formula & space group & system & theory & remark & result & measured \\
\hline
GaInS2 & - & nanosheet, +2% equibiaxial in-plane strain & r2SCAN & without LO-TO splitting & highest optical phonon frequency at Γ 320 cm⁻¹ & - \\
CoNi3Si8 & R-3m & +2% uniaxial deformation along [100] & r2SCAN+rVV10 & - & V/N 12.8 Å³ per atom & - \\
AlLa2O6Ru & I4/m & ε_biax = -1% in the (001) plane & PBEsol & - & DOS near E_F (about ±0.2 eV) 0.429 states/eV per atom; degree of spin polarisation around E_F -84.89 %; highest spin moment of any atom 0.538 μ_B; elastic strain energy 2.502 meV/atom; mean biaxial stress (tension positive) -3.558 GPa & - \\
TiNbO4 & P-4m2 & - & HSE06 & - & magnetic moment 0.17 μ_B/atom & - \\
BaSrHf2O6 & P4/mmm & +1% biaxial strain in the (110) plane & PBEsol & - & strain component in the direction normal to (110) -0.668 % & - \\
Ni & - & - & LAK & - & computed band gap 0.00 eV & band gap 0 eV (a metal, no gap) \\
Sr2AlNbO6 & P4/mmm & -0.75% uniaxial strain along [100] & PET-OMAD-S (machine-learned potential) & - & elastic strain energy 0.639 meV/atom; σ_uniaxial (tensile > 0) -2.330 GPa & - \\
hP12-B2W & P6_3/mmc & - & WC & - & DOS near E_F (about ±0.4 eV) 0.280 states/eV per atom & - \\